DFT results

| crystal | symmetry | case | functional | remark | result | experimental value |
|---|---|---|---|---|---|---|
| lanthanum aluminium oxide (LaAlO3) | I4/mcm | (100) face, 10.8-Å-thick slab | DFT-PBE | - | theoretical smallest direct gap 3.814 eV | bulk LaAlO3 (perovskite, R-3c): band gap = 5.6 eV |
| TaNbTe8 | P422 | (100) face, 13.0-Å-thick slab | CHGNet 0.3.0 (machine-learned potential) | - | specific surface energy 0.00 J/m2 | - |
| elemental tantalum (Ta) | Im-3m | (110) face, 11.6-Å-thick slab | DFT (LDA) | - | WF 4.98 eV | work function = 4.8 eV (single crystal, (110) face, linear temperature fit extrapolated to 0 K, thermionic emission) |
| NiAl | - | (110) film, about 12 Å thick, with Si for the outermost Al | DFT (LDA) | - | WF 5.09 eV | - |
| WMo3S7Te | P3m1 | - | PBE+D3(BJ) | - | lattice parameter a 3.190 Å; cell parameter along the c axis 24.62 Å | - |
| InGa2Al2Sb2As3 | Cm | - | DFT (LDA) | - | harmonic mean of the directional hole effective masses 0.094 m_e; mixing energy relative to InGa2Al2Sb5 and InGa2Al2As5 in the Cm structure 14.18 meV atom⁻¹ | - |
| SnPbS2 | P4/mmm | (110) face, 11.8-Å-thick slab | DFT (LDA) | - | theoretical E_gap 0.92 eV | bulk SnPbS2 (Pnma): optical gap = 1.05 eV |
| NaCl-type strontium monoxide | - | (001) face, 13.0-Å-thick slab | SevenNet-0 (machine-learned potential) | - | specific surface energy 0.46 J/m2 | - |
| Ta3Nb2CrN6 | P3 | - | DFT (r2SCAN) | - | theoretical E_gap 0.00 eV | - |
| beta-cristobalite silicon(IV) oxide | I-42d | hydrogen substituting for oxygen (HO), site fraction 1/16 | DFT-PBEsol | - | substitution energy E_sub 6.76 eV | - |
| SiGe | P3m1 | (11-20) face, 5.9 Å film with H-terminated surfaces | hybrid DFT (HSE06) | - | IP 5.16 eV | - |
| orthorhombic BaSi2 | Pnma | - | DFT-PBE | - | lattice parameter a 9.093 Å; lattice parameter b 6.746 Å; cell parameter along the c axis 11.58 Å | a = 8.92, b = 6.75, c = 11.57 Å (diffraction, on the paper's own axes) |
| Bi4Sb4SeS3Te8 | - | 2D sheet | DFT-PBE | doubtful | IP 4.03 eV | - |
| 4H-germanium | - | - | GFN1-xTB (tight binding) | - | theoretical HOMO-LUMO gap 0.000 eV | - |
| ScAlO3 | R-3c | - | SevenNet-l3i5 (machine-learned potential) | - | formation energy per atom -3.17 eV atom⁻¹ | - |
| K3Mg2CdF9 | P-3m1 | - | DFT (r2SCAN) | - | average volume per atom 13.8 Å3/atom | - |
| In2Ga2SSe3 | Cm | sheet, 2 layers | PBE0@PBE | - | theoretical E_gap 2.62 eV | - |
| Zn2SnGeO6 | R3 | neutral germanium on the tin site (GeSn), supercell of 40 atoms | DFT (LDA) | - | theoretical widest band gap in the vicinity of the Fermi level 1.970 eV; theoretical HOMO-LUMO gap 1.970 eV | - |
| Ga2TeSe | P63mc | sheet, 1 layer | DFT (LDA) | - | energy of cleavage 0.16 J/m2 | - |
| Ta2NbSi6 | C222 | (001) face, 19.8-Å-thick slab | vdW-DF-C09 | - | near-Fermi-level density of states (DOS, window half-width ≈ 0.2 eV) 0.569 states/eV per atom | - |
| titanium monoboride (TiB) | Pnma | (001) face, 6.9-Å-thick slab | DFT-PBE | - | near-Fermi-level density of states (DOS, window half-width ≈ 0.2 eV) 0.819 states/eV per atom | - |
| epsilon-Ag3Sn | Pmmn | (100) face, 7.2-Å-thick slab | DFT-PBEsol | - | specific surface energy 0.79 J/m2 | - |
| PtPdTe4 | P2_1/c | neutral vacancy on the platinum sublattice (VPt), 24-atom cell, chemical potentials of the pure elements | rVV10 | doubtful | E_f 0.84 eV | - |
| cinnabar (HgS) | P3221 | (10-10) surface, 4.8 Å film | PET-OMAD-S+D3(BJ) (machine-learned potential) | doubtful: a label or description may not fit the structure that was computed | specific surface energy 0.74 J/m2 | - |